[DFT-PBEsol] AuNiO₂ (P6₃/mmc), uniaxial strain ∥ [11̄00]: +3%: strain averaged over the two transverse directions = -0.974 %
[revPBE] Sc₃BiO₆ (R3): calculated electronic band gap = 3.10 eV
[DFT-PBEsol] Cs₂PbS₃ (Cmcm): formation energy = -0.75 eV/atom
[PET-OMat-S (machine-learned potential)] Ta₂WC₃ (P3̄m1): modulus of rigidity (Hill average) = 169.2 GPa, polycrystalline Young's modulus (Hill) = 435.3 GPa, C11 = 554.1 GPa, C12 = 210.9 GPa, C13 = 259.2 GPa, C33 = 490.2 GPa
[SCAN] ordered ZrSe₀.₅Te₁.₅ (Pm) (remark: doubtful: it includes the strain energy of another functional's geometry): formation energy = -1.11 eV/atom
[DFT-r2SCAN] ZnTe (F-43m): atomic volume = 28.5 A^3/atom [measured: volume 28.22 Å³/atom (diffraction)]
[rev-vdW-DF2] Ti₂ZrS₃Se₃ (P3m1), uniaxial strain ∥ [11̄00]: +3%: atomic volume = 21.5 A^3/atom
[DFT (LDA)] bcc Ta: near-Fermi-level density of states (DOS, window half-width ≈ 0.2 eV) = 1.285 states/eV per atom, average Fermi velocity = 6.288 10⁵ m/s
[MACE-MPA-0 (machine-learned potential)] ordered PbS₀.₂₅Se₀.₅Te₀.₂₅ (Cm), -1.5% isotropic strain within the (100) plane: strain energy = 2.491 meV atom⁻¹, avg. in-plane stress (+ = tension) = -0.869 GPa
[DFT-PBE] ordered NiSi₀.₂₅Ge₀.₇₅ (Pm): atomic volume = 13.4 A^3/atom
[DFT-PBEsol] In₃Ga₄P₇ (R3m): a-axis lattice constant = 3.976 Å, cell parameter along the c axis = 68.50 Å, density ρ = 4.464 g/cm^3, mean nearest-neighbour (NN) spacing = 2.400 Å
[DFT (LDA)] WReS4 (P-6m2): formation energy = -0.89 eV/atom
[DFT-r2SCAN] ordered Al₁.₅Ga₀.₅O₃ (Cm), +4.5% isotropic strain within the (010) plane: strain energy = 50.22 meV atom⁻¹, avg. in-plane stress (+ = tension) = 17.25 GPa
[DFT-r2SCAN] Ni2In-type BaH₂: formation energy = -0.62 eV/atom [measured: BaH2 (Pnma): formation enthalpy -177 kJ/mol (298 K)]
[DFT-r2SCAN] Pb₃F₅I (Cmc2₁), +1.2% [010]/[100] shear strain (remark: doubtful): electron effective mass m* = 0.91 m0
[PET-OMAD-S (machine-learned potential)] Pt₃Zn₃Al₂ (R3m): bulk modulus = 113 GPa
[rev-vdW-DF2] GeSb2S4, sheet, -1% biaxial strain in its plane: mean nearest-neighbour (NN) spacing = 2.648 Å, vertical height h between the lowest and highest atoms = 10.16 Å, minimum distance from Ge to its nearest neighbors = 2.499 Å, maximum first-shell Ge–neighbour separation r_max = 2.499 Å
[DFT-PBEsol] rock-salt MnTe (Fm-3m), on the lattice of CrTe: near-Fermi-level density of states (DOS, window half-width ≈ 0.2 eV) = 0.691 states/eV per atom, average Fermi velocity = 5.442 10⁵ m/s, spin polarisation of the electronic states near the Fermi level = -29.99 %, largest atomic spin magnetic moment = 4.017 μB [measured: MnTe (P63/mmc): ordered moment 4.62 μB (for Mn, at 2 K, by neutron diffraction, on a single crystal)]
[DFT-PBEsol] HfVO₄ (P4̄m2), at p = 3 GPa: largest atomic spin magnetic moment = 0.857 μB
[DFT-PBE] B2 CoGa, uniaxial strain ∥ [110]: -2.4%: density ρ = 8.971 g/cm^3, mean nearest-neighbour (NN) spacing = 2.482 Å, minimum distance from Ga to its nearest neighbors = 2.482 Å, maximum first-shell Ga–neighbour separation r_max = 2.504 Å, strain averaged over the two transverse directions = 1.006 %
[DFT-PBEsol] ordered InP₀.₅As₀.₅ (R3̄m): formation energy = -0.04 eV/atom
[DFT-PBE] ScInO3 (R3c): formation energy = -2.48 eV/atom
[DFT (LDA)] In₂Ga₂N₃As (P3m1) (remark: doubtful: it includes the strain energy of another functional's geometry): formation energy = -0.22 eV/atom
[GLLB-SC] PbO (Pmn2₁), +1.6% isotropic strain within the (010) plane: calculated min. direct gap = 3.484 eV [measured: unstrained PbO (P4/nmm): smallest direct gap 2.84 eV (300 K, optical absorption)]
[CHGNet 0.3.0 (machine-learned potential)] ordered Hf₀.₅Zr₀.₅O₂ (P2₁/c): atomic volume = 13.0 A^3/atom
[DFT (LDA)] ordered NbAs₀.₅P₀.₅ (Imm2), uniaxial strain ∥ [100]: -0.5% (remark: doubtful): near-Fermi-level density of states (DOS, window half-width ≈ 0.2 eV) = 0.188 states/eV per atom
[DFT (LDA)] LiMnO₂ (Fddd): largest atomic spin magnetic moment = 3.331 μB [measured: LiMnO2 (Pmmn): ordered moment 3.69 μB (for Mn, at 11 K, by neutron diffraction, on a powder)]
[WC] Ni₂Au₃Al₃ (P4mm) (remark: doubtful: it includes the strain energy of another functional's geometry): formation energy = -0.32 eV/atom
[DFT-PBEsol] Sr2HfSnO6 (I4/m) (remark: doubtful): mh* (harmonic average over directions) = 2.163 m0
[DFT-PBE] Hg₄PTe₂Br (Pmm2): atomic volume = 35.0 A^3/atom
[DFT-HSE06] cubic SrTiO3 (Pm-3m), -3% biaxial strain in the (001) plane: calculated min. direct gap = 3.611 eV [measured: unstrained SrTiO3 (cubic perovskite, Pm-3m): smallest direct gap 3.77 eV (single crystal, 300 K, spectroscopic ellipsometry)]
[HSE03] rock-salt YN (Fm-3m): calculated min. direct gap = 1.317 eV [measured: smallest direct gap 1.45 eV (powder, optical absorption edge)]